Computed values

HSE06+D3 gives TiW2O7 (P-1) (remark: the magnetic order is undecided) a net spin moment of 0.20 Bohr magnetons per atom.
r2SCAN predicts that the Mn2FeRu(112) surface (I4/mmm) has a work function Φ of 4.68 eV.
r2SCAN gives Ti2FeB6 (P6/mmm) a net spin moment of 0.22 Bohr magnetons per atom.
r²SCANh predicts that Cr2V2O2(BO4)(PO4) (C2) has a volume per atom of 10.2 Å³/atom.
r2SCAN gives Ti2RuSi (Cmc21) a volumetric mass density of 6.35 g/cm³, a ΔE vs. competing phases of 198 meV/atom, an E_coh per atom of 5.74 eV per atom and a DOS(E_F) of 0.43 per eV per atom.
HSE06 predicts that KSiC11NF6 (Pm) has a theoretical minimum direct band gap of 0.60 eV.
r²SCAN+U predicts that nickel ferrite (Cm) has a bulk modulus of 183 GPa. Experiment gives NiFe2O4 (Fd-3m) a bulk modulus of 198.2 GPa (single crystal, from measured single-crystal elastic constants).
r²SCAN+U predicts that Fe2O(SO4)2·6H2O (P-1) has a volume per atom of 10.8 Å³/atom.
r2SCAN gives In3Ti2N5 (P3) a volumetric mass density of 6.20 g/cm³, a ΔE vs. competing phases of 68 meV/atom and a DOS(E_F) of 0.13 per eV per atom.
r²SCAN+rVV10 gives ZnAl2SnO5 (I4mm) an E_form of -2.24 eV per atom.
r²SCAN+rVV10 predicts that TlSn2Sb (Pmmn) has a net spin moment of 0.00 Bohr magnetons per atom.
r2SCAN gives SrCa3Ti3VN8 (P21/m) a volume per atom of 13.5 Å³/atom.